DFT results

Compound  Symmetry  System  Theory  Remark  Result  observed
Fe₁₃Ge₃  #221  Cd at the Ge position, sublattice concentration 1/6  DFT-PBEsol  -  D(E) averaged from about 0.4 eV below to about 0.4 eV above E_F 0.958 states/eV per atom; degree of spin polarisation around E_F -11.55 %; net spin magnetisation per cell 52.33 μ_B; maximum local spin moment 2.485 μ_B  -
AcHO₂ (100)  #11  13.0-Å-thick slab  r²SCAN+D3(BJ)-ATM  -  computed minimum direct band gap 3.753 eV  -
CrGa₂ScO₆  #146  -  DFT (r2SCAN)  doubtful  electron band mass 1.44 mₑ  -
Ni₃Ir  #123  -  rev-vdW-DF2+SOC  -  D(E) averaged from about 0.2 eV below to about 0.2 eV above E_F 1.719 states/eV per atom; maximum local spin moment 0.528 μ_B; maximum absolute site-resolved orbital moment m_orb 0.046 μ_B  -
VGaMn₃Se₈  #160  neutral vacant Se site (next to 1 Ga and 3 Mn), supercell of 26 atoms  hybrid DFT (HSE06)  -  net spin magnetisation per cell 26 μ_B; maximum local spin moment 4.130 μ_B  -
Hf6PtSe2  P-62m  -  PET-MAD-S 1.6 (machine-learned potential)  without LO-TO splitting  highest-frequency Γ mode without LO–TO splitting 180 1/cm  -
TiMo2Si2C5  P3m1  Ga substituting for Si (site 1 of 2), 1 in 8  r²SCAN+D3(BJ)-ATM  -  substitution energy 1.24 eV  -
YInSe3  P21/m  -  DFT (r2SCAN)  -  atomic volume 31.0 A^3/atom  -
CuYMg₁₁  #12  neutral Y on the Cu site, 52-atom cell, μ_i = μ_i(pure element)  r²SCAN+SOC  doubtful: it includes the strain energy of another functional's geometry  defect formation energy 0.99 eV  -
ordered Hf₀.₅Zr₀.₅S₁.₅Te₀.₅  #164  Cl at the S position (site 3 of 3), sublattice concentration 1/18  MS0  -  D(E) averaged from about 0.4 eV below to about 0.4 eV above E_F 0.278 states/eV per atom  -
La5B2N4O2  P-1  F substituting for O, 1 in 4  DFT (r2SCAN)  -  cell parameter a 3.665 angstrom; length of lattice vector b 6.522 angstrom; c-axis lattice parameter 9.055 angstrom; mean dopant–neighbour distance over the 7 closest atoms 2.789 angstrom; relative variation of the volume per atom 0.594 %  -
ordered Sn₀.₅Ge₀.₂₅Si₀.₂₅  #24  -  DFT (r2SCAN)  -  computed highest occupied to lowest unoccupied eigenvalue gap 0.000 eV  -
LaPdMnGe2  I-4m2  (100) surface, 8.5 Å film  hybrid DFT (HSE06)  doubtful: it includes the strain energy of another functional's geometry  surface energy σ 1.53 J m-2  -
RhCaAsF  #129  neutral vacant F site, 32-atom cell, μ_i = μ_i(pure element)  DFT (r2SCAN)  -  defect formation energy 6.27 eV  -
Ni₂LaSi₂  #129  neutral vacant La site, 30-atom cell, μ_i = μ_i(pure element)  rVV10  doubtful: it includes the strain energy of another functional's geometry  defect formation energy 4.00 eV  -
Pd₂SbTe₃  #147  Nb at the Sb position, sublattice concentration 1/6  MS-PBEl  doubtful: it includes the strain energy of another functional's geometry  substitution energy 2.02 eV  -
Cu₄Ni₃Co  #115  Fe at the Co position, sublattice concentration 1/4  BEEF-vdW  doubtful: it includes the strain energy of another functional's geometry  substitution energy -0.28 eV  -
Al₂La₃  #127  -  hybrid DFT (HSE06)  -  D(E) averaged from about 0.4 eV below to about 0.4 eV above E_F 0.908 states/eV per atom  -
Zn₄AuRh₃  #47  Li at the Zn position (next to 4 Au and 4 Rh), sublattice concentration 1/16  MACE-MPA-0 (machine-learned potential)  -  substitution energy -0.02 eV  -
AlZn₃Ag₃  #176  -  DFT-PBEsol  -  atomic volume 15.2 A^3/atom  -
Mn4Al13Si4  I-4m2  Fe substituting for Mn, 1 in 8  HSE03  -  D(E) averaged from about 0.4 eV below to about 0.4 eV above E_F 0.350 states/eV per atom; degree of spin polarisation around E_F 4.59 %; net spin magnetisation per cell 19.4 μ_B; maximum local spin moment 3.077 μ_B  -
Zn₂SrCs₂S₄  #12  -  optB88-vdW  -  electron band mass 0.28 mₑ  -
Sn₂RbKS₂O  #12  -  hybrid DFT (HSE06)  -  electron band mass 0.26 mₑ  -
Ta2Cr3Mn  Cmmm  -  DFT (r2SCAN)  -  avg. distance from Ta to its 8 NNs 2.619 angstrom  -
hexagonal SnPt  -  Co at the Sn position, sublattice concentration 1/16  WC  doubtful: it includes the strain energy of another functional's geometry  substitution energy 2.53 eV  -
Ni₄PtFe  #10  -  r²SCAN+rVV10  -  atomic volume 11.6 A^3/atom  -
Ga3NPAs  Imm2  -  DFT-PBEsol  -  atomic volume 17.6 A^3/atom  -
MgTeMoO₆  #18  two-dimensional (2D) nanosheet, 1 layer thick  rVV10  -  electron band mass 1.12 mₑ  -
Rh₃Sc  #221  -  DFT (LDA)  -  D(E) averaged from about 0.2 eV below to about 0.2 eV above E_F 0.936 states/eV per atom; average band velocity magnitude at E_F 3.937 10⁵ m/s  -
ordered Ba₀.₅Sr₀.₅Al (110)  #63  8.8-Å-thick slab  DFT-PBEsol  -  surface energy σ 0.67 J m-2  -
SrCuSeF  P4/nmm  S substituting for Se, 1 in 8  hybrid DFT (HSE06)  -  computed maximum gap around the Fermi energy 2.466 eV; computed highest occupied to lowest unoccupied eigenvalue gap 2.466 eV  SrCuSeF (P4/nmm): optical gap = 2.8 eV (at an unstated temperature, by optical transmission, on a film)
In3Al2Sb5  Cm  neutral Al vacancy, 30-atom cell  hybrid DFT (HSE06)  -  computed maximum gap around the Fermi energy 0.621 eV; computed highest occupied to lowest unoccupied eigenvalue gap 0.000 eV  -